DFT results

With revPBE, we obtain for FeCoB (Pbcm) a density of states within about 0.4 eV of the Fermi level of 0.797 states/eV per atom, a spin polarisation near the Fermi level of -39.53 % and a largest spin moment on one atom of 2.087 μB.
Calculations on ZrMoN$_2$ (P$\bar{3}$m1) with GGA-PBE yield an energy of formation of -0.83 eV per atom.
With GGA-PBE, we obtain for MnFe$_2$ (P$\bar{3}$m1) (+1.5% biaxial strain in the (0001) plane, other dimensions held) (remark: doubtful) an energy relative to the unstrained cell of 7.773 meV/atom.
Calculations on Ni6SbSe2 (I4mm) with PW91 yield a density of states within about 0.2 eV of the Fermi level of 0.807 states/eV per atom.
With GGA-PBE, we obtain for SrCaScReO$_6$ (F$\bar{4}$3m) a net moment of 0.09 μB per atom.
With GFN1-xTB (tight binding), we obtain for pilsenite (Bi$_4$Te$_3$) (-3% biaxial strain in the (0001) plane) a volume of 30.8 Å³ per atom. Measurements on unstrained Bi4Te3 (R-3m) find a volume of 34.22 Å³/atom (diffraction).
With GGA-PBE, we obtain for NbSiC$_2$ (P3m1) (P3m1 order with 12% unlike pairs) (remark: doubtful: it includes the strain energy of another functional's geometry) an energy of formation of -0.04 eV per atom.
Calculations on CsTlAs$_2$F$_{12}$ (P$\bar{1}$) (-3.6% biaxial strain in the (001) plane) with PET-MAD-S 1.6 (machine-learned potential) yield an energy relative to the unstrained cell of 3.841 meV/atom and a mean in-plane stress, positive in tension of -1.100 GPa.
Calculations on a sheet of InGaS2 (+1% uniaxial strain along a shortest lattice vector, other dimensions held) with PBE0@PBE yield an ionization potential of 7.17 eV.
Calculations on B2 TiZn (Pm-3m) (+1.6% biaxial strain in the (001) plane) with r²SCAN yield a computed band gap of 0.00 eV.
With SevenNet-l3i5 (machine-learned potential), we obtain for PdFe5 (P-6m2) an energy of formation of 0.01 eV per atom.
Calculations on Ba$_2$ScNbO$_6$ (P4/mmm) with GGA-PBEsol yield a density of 6.075 g/cm³, a mean distance to the nearest neighbour of 2.167 Å, a lattice constant a of 4.099 Å, a lattice constant c of 8.273 Å and a mean distance from the Ba site to its 4 nearest neighbours of 2.802 Å.